Computed values

Q: What does DFT (PBEsol) give for WV₂HfN₄ (Pmm2, #25)?
A: The average volume per atom is 9.6 Å³ per atom.

Task: estimate the HISS result for SnPb₂Mg₂S₅ (R3m, #160) (uniaxial strain ∥ [0001]: +2.4%).
Answer: average volume per atom 22.6 Å³ per atom

Q: What does HSE06 hybrid DFT give for Be₃HgS₂Te₂ (R3m, #160)?
A: The average volume per atom is 22.4 Å³ per atom.

Task: estimate the r2SCAN meta-GGA result for GaYAg₂Se₄ (I4̄, #82).
Answer: average volume per atom 27.6 Å³ per atom

Q: What does DFT (PBEsol) give for Mg2AgAlSe4 (I-42m) (+1.6% biaxial strain in the (001) plane)?
A: The average volume per atom is 25.3 Å³ per atom.

Q: What does HISS give for SrAg4P2 (R-3m)?
A: The average volume per atom is 19.9 Å³ per atom.

Task: estimate the PET-MAD-S 1.6 (machine-learned potential) result for AcCsTe₂ (P6₃/mmc, #194).
Answer: average volume per atom 45.5 Å³ per atom

Q: What does PBEsol+D3(BJ) give for LiNaGeF₆ (P312, #149)?
A: The average volume per atom is 11.9 Å³ per atom.

Task: estimate the r2SCAN meta-GGA result for In3AlGa2P5Bi (Cm).
Answer: average volume per atom 24.7 Å³ per atom

Q: What does PET-OMAD-S (machine-learned potential) give for Al₉Ti₂Y (P3̄m1, #164)?
A: The average volume per atom is 16.5 Å³ per atom.

In the lab, ZrGeO4 (I41/a) shows a volume of 10.41 Å³/atom (diffraction).
Task: estimate the r2SCAN+D3(BJ) result for ZrGeO4 (I41/amd).
Answer: average volume per atom 11.7 Å³ per atom

As measured, Ba2N (R-3m) has a volume of 35.03 Å³/atom (293 K, diffraction).
Task: estimate the DFT-LDA result for dibarium nitride (Ba₂N) (P4/nmm, #129).
Answer: average volume per atom 40.5 Å³ per atom

Task: estimate the r2SCAN+SOC result for Cu₂Au₅Hg (I4/mmm, #139).
Answer: average volume per atom 16.4 Å³ per atom

Q: What does PET-MAD-S 1.6 (machine-learned potential) give for HgTiSe₂ (R3m, #160)?
A: The average volume per atom is 24.8 Å³ per atom.

Experiment gives unstrained TaNO (C2/m) a volume of 13.51 Å³/atom (diffraction).
Task: estimate the DFT (PBEsol) result for TaNO (C2/m, #12) (biaxially strained by -1.6% in the (001) plane).
Answer: average volume per atom 13.1 Å³ per atom

Experiment gives ScS (Fm-3m) a volume of 17.23 Å³/atom (diffraction).
Q: What does PET-OMAD-S (machine-learned potential) give for ScS (P63/mmc)?
A: The average volume per atom is 17.4 Å³ per atom.

Task: estimate the r2SCAN meta-GGA result for ordered MgS₀.₈Te₀.₂ (I4̄m2, #119) (biaxially strained by +1.5% in the (001) plane).
Answer: average volume per atom 24.8 Å³ per atom

Task: estimate the PET-OMat-S (machine-learned potential) result for Ga₃AlCa (I4̄m2, #119).
Answer: average volume per atom 20.6 Å³ per atom

Q: What does DFT (PBEsol) give for HgAsOSe (C2)?
A: The average volume per atom is 20.9 Å³ per atom.

Q: What does r2SCAN+SOC give for ordered Cd₀.₄Zn₀.₆ (P3̄m1, #164)?
A: The average volume per atom is 19.1 Å³ per atom.

Task: estimate the r2SCAN+rVV10 result for Ga₂Co₂La (I4/mmm, #139).
Answer: average volume per atom 17.0 Å³ per atom

Experiment gives unstrained BN (F-43m) a volume of 5.91 Å³/atom (diffraction).
Q: What does optB88-vdW give for BN (F-43m) (-2.4% uniaxial strain along [001])?
A: The average volume per atom is 5.9 Å³ per atom.

Q: What does HSE06 hybrid DFT give for Mg2TiAl (F222)?
A: The average volume per atom is 19.3 Å³ per atom.

Q: What does MS0 give for Ni₃La₂Ge (P6̄m2, #187) (biaxially strained by -1% in the (0001) plane)?
A: The average volume per atom is 19.4 Å³ per atom.